First-principles data

compound & space group & system & theory & remark & result & lab value \\
\hline
SrLaGaO4 & I4mm & -1.5% biaxial strain in the (100) plane & GW (G0W0 from PBE) & - & calculated lowest direct bandgap 5.447 eV & - \\
Cd1 Ge1 H2 O4 & Pm & under biaxial strain of -3% in the (001) plane, other dimensions fixed & PBE+D3(BJ) & - & calculated bandgap energy 1.69 eV & - \\
Li5SbO5 & C2/m & -1.5% uniaxial strain along [001] & DFT-PBEsol & without LO-TO splitting & highest Γ-point phonon frequency 696 cm⁻¹ & - \\
S1 Se1 Sn1 & P-6m2 & fixed MoSSe cell & DFT-r2SCAN & - & calculated bandgap energy 0.00 eV & S1 Se1 Sn1 (alloy, P-3m1): band gap = 1.59 eV (nanostructure, diffuse reflectance) \\